Simulation summary

When TlSe-type InGaTe2 ((100) in-plane biaxial strain of -2%) is calculated with r²SCAN, the c-axis length is 6.649 angstrom, the ρ is 6.039 g cm⁻³, the mean NN distance is 2.814 angstrom, the distance from tellurium to the closest atom in its first coordination shell is 2.643 angstrom, the largest Te–ligand distance in the first coordination shell is 2.643 angstrom and the strain perpendicular to the (100) plane is 1.866 %.

We ran GGA-PBEsol on Cs1 I3 Ti1 (P63/mmc, No. 194) ((10-10) in-plane biaxial strain of -1%) and found that its c-axis length is 6.227 angstrom, its ρ is 5.157 g cm⁻³, its mean NN distance is 3.045 angstrom, its distance from cesium to the closest atom in its first coordination shell is 3.902 angstrom, its largest Cs–ligand distance in the first coordination shell is 4.115 angstrom and its strain perpendicular to the (10-10) plane is 0.829 %.

We ran r²SCAN+D3(BJ) on S1 Se1 Sn1 (P63mc, No. 186) ((0001) in-plane biaxial strain of +1%) (remark: doubtful: two programs disagree under rev-vdW-DF2) and found that its c-axis length is 12.13 angstrom and its strain perpendicular to the (0001) plane is -0.716 %.

We ran HSE on Nb1 O4 Rb3 (I-42m, No. 121) ((100) in-plane biaxial strain of +4.5%) and found that its c-axis length is 11.63 angstrom, its ρ is 3.373 g cm⁻³, its mean NN distance is 2.220 angstrom, its distance from rubidium to the closest atom in its first coordination shell is 2.795 angstrom, its largest Rb–ligand distance in the first coordination shell is 2.902 angstrom and its strain perpendicular to the (100) plane is -5.358 %.

When P1 Sc5 Se4 (I4/m, No. 87) (-1.6% uniaxial deformation along [100]) is calculated with r²SCAN, the c-axis length is 5.436 angstrom, the ρ is 4.736 g cm⁻³, the mean NN distance is 2.618 angstrom, the distance from scandium to the closest atom in its first coordination shell is 2.516 angstrom, the largest Sc–ligand distance in the first coordination shell is 2.899 angstrom and the average Poisson strain is 0.344 %.

We ran r²SCAN on MgZn6Te7 (R3m) (+1.5% biaxial strain in the (11-20) plane) and found that its c-axis length is 76.01 angstrom, its ρ is 5.207 g cm⁻³, its mean NN distance is 2.674 angstrom, its distance from magnesium to the closest atom in its first coordination shell is 2.744 angstrom, its largest Mg–ligand distance in the first coordination shell is 2.833 angstrom and its strain perpendicular to the (11-20) plane is -1.000 %.

We ran r²SCAN on Al3 Nb2 Ni1 (P63/mmc, No. 194) ((10-10) in-plane biaxial strain of -2.4%) and found that its c-axis length is 7.601 angstrom, its ρ is 6.328 g cm⁻³, its mean NN distance is 2.517 angstrom, its distance from nickel to the closest atom in its first coordination shell is 2.402 angstrom, its largest Ni–ligand distance in the first coordination shell is 2.426 angstrom and its strain perpendicular to the (10-10) plane is 1.315 %.

When ilmenite-type cadmium metastannate (-2.4% uniaxial deformation along [1-100]) is calculated with HSE, the c-axis length is 15.19 angstrom, the ρ is 7.184 g cm⁻³, the mean NN distance is 2.073 angstrom, the distance from cadmium to the closest atom in its first coordination shell is 2.209 angstrom, the largest Cd–ligand distance in the first coordination shell is 2.510 angstrom and the average Poisson strain is 0.905 %. In experiments on unstrained CdSnO3 (ilmenite, R-3), a = 5.453, c = 14.96 Å (298 K). In experiments on unstrained CdSnO3 (perovskite type, Pnma), the density is 7.615 g/cm³ (X-ray cell volume).

We ran r²SCAN on Al1 Ta4 W5 (P4/mmm, No. 123) ((100) in-plane biaxial strain of -1.2%) and found that its c-axis length is 15.21 angstrom, its ρ is 16.98 g cm⁻³, its mean NN distance is 2.759 angstrom, its distance from aluminum to the closest atom in its first coordination shell is 2.679 angstrom, its largest Al–ligand distance in the first coordination shell is 3.317 angstrom and its strain perpendicular to the (100) plane is 1.222 %.

We ran r²SCAN on Pd4In3 (R-3) (+0.75% uniaxial strain along [1-100]) and found that its c-axis length is 5.608 angstrom, its ρ is 10.65 g cm⁻³, its mean NN distance is 2.740 angstrom, its distance from palladium to the closest atom in its first coordination shell is 2.730 angstrom, its largest Pd–ligand distance in the first coordination shell is 3.577 angstrom and its average Poisson strain is -0.301 %.

We ran GGA-PBEsol on Fe4 Ga3 Zn1 (R-3m, No. 166) (-2.4% uniaxial deformation along [1-100]) and found that its c-axis length is 19.88 angstrom, its ρ is 8.931 g cm⁻³, its mean NN distance is 2.441 angstrom, its distance from gallium to the closest atom in its first coordination shell is 2.438 angstrom, its largest Ga–ligand distance in the first coordination shell is 2.497 angstrom and its average Poisson strain is 0.832 %.

We ran r²SCAN on D023 MnPd3 (I4/mmm) (+2% biaxial strain in the (100) plane) and found that its c-axis length is 15.91 angstrom, its ρ is 10.27 g cm⁻³, its mean NN distance is 2.750 angstrom, its distance from manganese to the closest atom in its first coordination shell is 2.736 angstrom, its largest Mn–ligand distance in the first coordination shell is 2.848 angstrom and its strain perpendicular to the (100) plane is -2.845 %. In the lab, unstrained MnPd3 (I4/mmm) shows a = 3.913, c = 15.496 Å (diffraction).